Crystal  Symmetry  Case  experiment  Theory  Remark  Result
AgAl<sub>2</sub>CuS<sub>4</sub>  I-4  -  -  DFT (PBE)  doubtful  c-axis lattice parameter 10.59 angstrom
ordered GaP<sub>0.5</sub>As<sub>0.5</sub>  P3m1  (10-10)-plane biaxial strain: -2%  -  DFT (PBEsol)  -  c-axis lattice parameter 6.317 angstrom; ρ 4.915 g cm⁻³; mean nearest-neighbour distance 2.354 angstrom; smallest first-neighbour distance of gallium 2.332 angstrom; longest center-to-vertex distance in the Ga coordination polyhedron 2.419 angstrom; relative change in the (10-10) interplanar spacing 1.185 %
ordered CdS<sub>0.5</sub>Se<sub>0.5</sub>  R-3m  -  -  DFT (PBE)  doubtful  c-axis lattice parameter 19.43 angstrom
O<sub>6</sub>ScY<sub>3</sub>  R3  (10-10)-plane biaxial strain: +1%  -  DFT (PBEsol)  -  c-axis lattice parameter 14.83 angstrom; ρ 4.953 g cm⁻³; mean nearest-neighbour distance 2.162 angstrom; smallest first-neighbour distance of oxygen 2.094 angstrom; longest center-to-vertex distance in the O coordination polyhedron 2.357 angstrom; relative change in the (10-10) interplanar spacing -0.836 %
B<sub>2</sub>NSb  P-6m2  -  -  rev-vdW-DF2  doubtful  c-axis lattice parameter 6.295 angstrom
GeO<sub>2</sub>Zn  P4mm  -  -  rev-vdW-DF2  doubtful  c-axis lattice parameter 4.195 angstrom
Ru<sub>2</sub>Ta<sub>3</sub>  P4/mmm  (100)-plane biaxial strain: +0.5%  -  DFT (PBEsol)  -  c-axis lattice parameter 15.76 angstrom; ρ 15.55 g cm⁻³; mean nearest-neighbour distance 2.736 angstrom; smallest first-neighbour distance of ruthenium 2.714 angstrom; longest center-to-vertex distance in the Ru coordination polyhedron 3.284 angstrom; relative change in the (100) interplanar spacing -0.956 %
low cristobalite (O<sub>2</sub>Si)  -  -  a = 4.973, c = 6.95 Å (low-cristobalite, X-ray diffraction)  DFT (PBEsol)  doubtful  c-axis lattice parameter 7.040 angstrom
Hg<sub>6</sub>SSe<sub>2</sub>Te<sub>3</sub>  P3m1  -  -  DFT (PBEsol)  doubtful  c-axis lattice parameter 21.81 angstrom
ZnPbSTe  R3m  -  -  DFT (PBEsol)  doubtful  c-axis lattice parameter 21.93 angstrom
CCu<sub>2</sub>N<sub>2</sub>  I4/mmm  (100)-plane biaxial strain: -1.5%  -  DFT (PBEsol)  -  c-axis lattice parameter 9.199 angstrom; ρ 4.718 g cm⁻³; mean nearest-neighbour distance 1.573 angstrom; smallest first-neighbour distance of nitrogen 1.241 angstrom; longest center-to-vertex distance in the N coordination polyhedron 1.241 angstrom; relative change in the (100) interplanar spacing 1.929 %
Ga<sub>7</sub>Te<sub>10</sub>  R32  -2.4% [1-100] uniaxial strain  unstrained Ga7Te10 (R32): a = 14.323, c = 17.855 Å (diffraction)  r2SCAN meta-GGA  -  c-axis lattice parameter 18.09 angstrom; ρ 5.373 g cm⁻³; mean nearest-neighbour distance 2.602 angstrom; smallest first-neighbour distance of tellurium 2.561 angstrom; longest center-to-vertex distance in the Te coordination polyhedron 2.687 angstrom; mean transverse normal strain 0.470 %
CeFeP<sub>2</sub>Ru  I-4m2  -  -  DFT (PBE)  doubtful  c-axis lattice parameter 9.766 angstrom
LiInO2  I41/amd  +3.6% biaxial strain in the (100) plane  unstrained LiInO2 (I41/amd): a = 4.312, c = 9.342 Å (single crystal, diffraction)  DFT (PBEsol)  -  c-axis lattice parameter 9.603 angstrom; ρ 5.611 g cm⁻³; mean nearest-neighbour distance 2.133 angstrom; smallest first-neighbour distance of oxygen 2.130 angstrom; longest center-to-vertex distance in the O coordination polyhedron 2.839 angstrom; relative change in the (100) interplanar spacing -2.835 %
GaLuO<sub>3</sub>  C2/m  -  -  DFT (PBE)  doubtful  c-axis lattice parameter 6.908 angstrom
AlCuO<sub>6</sub>Ti<sub>2</sub>  R3  -3% [1-100] uniaxial strain  -  DFT (PBE)  -  c-axis lattice parameter 13.72 angstrom; ρ 4.710 g cm⁻³; mean nearest-neighbour distance 1.895 angstrom; smallest first-neighbour distance of aluminum 1.890 angstrom; longest center-to-vertex distance in the Al coordination polyhedron 2.013 angstrom; mean transverse normal strain 1.040 %